Computed values

1. rhombohedral B4 Li5 V1 [R-3m]: DFT-r2SCAN energy of formation -0.34 eV per atom
2. orthorhombic I2O5 (iodine pentoxide) [Pbcn]: DFT-HSE06 theoretical band gap 3.80 eV
3. rhombohedral Ca2 Mg1 Pd3 [R-3m]: DFT-r2SCAN volume 19.7 Å³ per atom
4. orthorhombic AgNbO3 (silver niobate) [Pnma]: DFT-r2SCAN volume 12.2 Å³ per atom [observed: AgNbO3 (Pbcm): volume = 12.15 Å³/atom (292 K, diffraction)]